DFT results

trigonal Ba₂LaFe₃O₉ (#164), at a pressure of 5 GPa / LDA / a: 5.380 Å / unit-cell parameter c: 6.560 Å / ρ_calc: 7.321 g cm⁻³ / mean NN distance: 2.050 Å / shortest O–neighbor distance in the first coordination shell: 1.893 Å / longest O bond length in the first coordination shell: 1.909 Å
orthorhombic SI (#41) / r²SCAN+D3(BJ) / a: 14.77 Å / b lattice parameter: 6.851 Å / unit-cell parameter c: 5.229 Å / ρ_calc: 3.992 g cm⁻³ / mean NN distance: 2.220 Å
theta-Al₂O₃ (#12), uniaxially strained by +4.5% along [010] / GGA-PBE / a: 11.69 Å / b lattice parameter: 3.074 Å / unit-cell parameter c: 5.680 Å / ρ_calc: 3.426 g cm⁻³ / mean NN distance: 1.806 Å / shortest Al–neighbor distance in the first coordination shell: 1.774 Å; vs experimental value: Al2O3 (C2/m): a = 11.854, b = 2.904, c = 5.622 Å (neutron powder diffraction, on the paper's own axes); unstrained Al2O3 (θ, C2/m): density = 3600 kg/m³, or 3.6 g/cm³ (approximate value)
cubic Au₂S (#224) / GGA-PBEsol (remark: doubtful) / a: 5.274 Å / mean NN distance: 2.284 Å / shortest Au–neighbor distance in the first coordination shell: 2.284 Å / longest Au bond length in the first coordination shell: 2.284 Å; vs experimental value: a = 5.021 Å (diffraction)
rhombohedral LaYScAlO₆ (#146) / r²SCAN / a: 5.530 Å / unit-cell parameter c: 13.34 Å / ρ_calc: 5.581 g cm⁻³ / mean NN distance: 2.010 Å / shortest O–neighbor distance in the first coordination shell: 1.907 Å / longest O bond length in the first coordination shell: 2.271 Å
Mo4N3 (I4/mmm), at 4 GPa / r²SCAN / a: 4.253 Å / unit-cell parameter c: 8.413 Å / ρ_calc: 9.292 g cm⁻³ / mean NN distance: 2.115 Å / d_avg (Mo site to first-shell neighbours): 2.140 Å
Ge2Sb2SeTe4 (Cm) / GGA-PBEsol / a: 13.18 Å / b lattice parameter: 5.952 Å / unit-cell parameter c: 9.368 Å / ρ_calc: 6.202 g cm⁻³ / mean NN distance: 2.798 Å / β angle of the conventional unit cell: 134.5 °
monoclinic MnFeCo₂ (#10), (010) in-plane biaxial strain of -1.2% / GGA-PBEsol / a: 2.400 Å / b lattice parameter: 3.983 Å / unit-cell parameter c: 4.559 Å / ρ_calc: 8.824 g cm⁻³ / mean NN distance: 2.399 Å / shortest Fe–neighbor distance in the first coordination shell: 2.400 Å
CaHfO2S (P4/mmm) / GGA-PBE / a: 4.076 Å / unit-cell parameter c: 5.157 Å / ρ_calc: 5.477 g cm⁻³ / mean NN distance: 2.315 Å / shortest O–neighbor distance in the first coordination shell: 2.038 Å / longest O bond length in the first coordination shell: 2.038 Å
InGaP2 (P3m1), +3% uniaxial strain along [11-20] / GGA-PBEsol / a: 3.988 Å / unit-cell parameter c: 13.13 Å / ρ_calc: 4.438 g cm⁻³ / mean NN distance: 2.422 Å / shortest P–neighbor distance in the first coordination shell: 2.360 Å / longest P bond length in the first coordination shell: 2.550 Å
tetragonal AgVO₂ (#92) / PBE+U / a: 5.859 Å / unit-cell parameter c: 7.195 Å
monoclinic Ta₂Ru₂IrCo₃ (#12), (001) in-plane biaxial strain of -0.75% / GGA-PBEsol / a: 9.028 Å / b lattice parameter: 5.286 Å / unit-cell parameter c: 5.302 Å / ρ_calc: 14.86 g cm⁻³ / mean NN distance: 2.615 Å / shortest Ru–neighbor distance in the first coordination shell: 2.615 Å